GaNbSi [No. 63] was studied in hybrid DFT (HSE06), where its average volume per atom equals 15 Å^3/atom.
Within r2SCAN+D4, rhombohedral germanium monotelluride is found to have an average volume per atom of 28 Å^3/atom. Experimentally, GeTe (Fm-3m) has a volume of 27.16 Å³/atom (diffraction).
BaCl2Ga2Ge2Mg3O10 [No. 2] was studied in hybrid DFT (HSE06), where its average volume per atom equals 14 Å^3/atom.
Al4BGaLa6O24Sc4 [No. 120] was studied in hybrid DFT (HSE06), where its average volume per atom equals 13 Å^3/atom.
Within DFT (r2SCAN), W3Mo5 [Pmm2] is found to have an average volume per atom of 16 Å^3/atom.
Ge2MgNiO6 [No. 15] was studied in DFT (r2SCAN), where its average volume per atom equals 11 Å^3/atom.
anatase HfO2 [I41/amd] (no spin) was studied in r2SCAN+U, where its average volume per atom equals 14 Å^3/atom. When HfO2 (P21/c) is measured, the volume is 11.53 Å³/atom (diffraction).
Al2GeO5 [No. 9] was studied in DFT (r2SCAN), where its average volume per atom equals 9 Å^3/atom.
Within DFT (r2SCAN), NaPd2Si2 [No. 139] is found to have an average volume per atom of 17 Å^3/atom.
Within r2SCAN+rVV10, As4Ba5Br2F4Ir4 [No. 139] is found to have an average volume per atom of 22 Å^3/atom.
BiTa2S4 [R32] was studied in r2SCAN+rVV10, where its average volume per atom equals 21 Å^3/atom.
Within r2SCAN+rVV10, strontium pyrotantalate [No. 36] is found to have an average volume per atom of 14 Å^3/atom. Measurements on Sr2Ta2O7 (Cmc21) find a volume of 13.84 Å³/atom (diffraction).
Ca3MgZrO6 [R-3c] was studied in DFT (r2SCAN), where its average volume per atom equals 13 Å^3/atom.
Hf [P4132] was studied in DFT (r2SCAN), where its average volume per atom equals 22 Å^3/atom. Experimentally, Hf (P63/mmc) has a volume of 22.35 Å³/atom (diffraction).
Within r2SCAN+rVV10, As2Mg2Sr6Te5 [No. 166] is found to have an average volume per atom of 33 Å^3/atom.
ordered LaIn0.5Al0.5O3 [No. 14] was studied in r2SCANh, where its average volume per atom equals 12 Å^3/atom.